Calculated properties

PBEsol predicts that Ga3Al3P4Sb2 (Pmm2) has a B_0 of 72 GPa.

LDA predicts that a (001) slab of MgCuAl2 (roughly 11 Å in thickness, outermost Al sites occupied by In) has a work function Φ of 4.43 eV.

PBE predicts that ordered NiGe0.5Si0.5 (P2_1/m) has a mean atomic volume of 13.0 Å^3/atom.

PET-OMAD-S (machine-learned potential) predicts that Zr3ScB2C4 (Amm2) has a transverse sound velocity v_t of the polycrystalline aggregate of 4.156 km s⁻¹ and a Debye temperature from elastic constants of 608.2 K.

PBEsol+D3 predicts that a 2D sheet of SnSSe (C2/m) (1L) has an electron affinity of 5.29 eV.

PBE predicts that cubic perovskite CsPbI3 has a conduction-band effective mass of 0.18 m0.

revPBE+D3 gives Na4MgZnSi2O8 (P1) (remark: doubtful: it includes the strain energy of another functional's geometry) an enthalpy of formation of -2.29 eV per atom.

PBE gives a (001) slab of CrB-type YGe (Cmcm) (11.9 Å thick layer) a work function Φ of 3.22 eV.

PBEsol gives TiZr2NbO8 (Pmmm) (remark: doubtful) a mean atomic volume of 11.9 Å^3/atom.

HSE06@PBE predicts that a sheet of In4Te2SeS (Pm) (1 layer) has an ionization energy of 6.10 eV.

PBEsol predicts that VNiSi (F-43m) has a largest local spin magnetic moment μ_spin of 0.741 μ_B.

r²SCAN gives the (11-20) surface of SrAlSi (P-6m2) (10.6 Å film) a mean nearest-neighbour (NN) spacing of 2.747 Å, a film thickness t from the outermost nuclear positions of 9.070 Å and a minimum distance between any two atoms of 2.408 Å.

As measured, GaSe (P63mc) has a band gap of 3.5 eV (film, 1 layer, 77 K, scanning tunnelling spectroscopy). r²SCAN+D3(BJ) predicts that a 2D sheet of δ-GaSe (P6_3mc) (1L) has a theoretical minimum direct band gap of 2.643 eV.

optB88-vdW predicts that Ag3Cu3In2 (Pmm2) has a mean atomic volume of 17.5 Å^3/atom.

PBE predicts that the v_Cr[0] defect (site 1 of 2) in WCr3O8 (Cmmm) (calculated in a cell of 24 atoms) (remark: doubtful: the average over energy may be far from the value at the Fermi level itself, and can even change the other way) has a spin polarization around the Fermi energy of 90.65 %.

revTPSS predicts that a neutral Y vacancy in M'-YTaO4 (P2/c) (24-atom cell) has a total magnetization of the cell of 3 μ_B and a largest local spin magnetic moment μ_spin of 0.429 μ_B.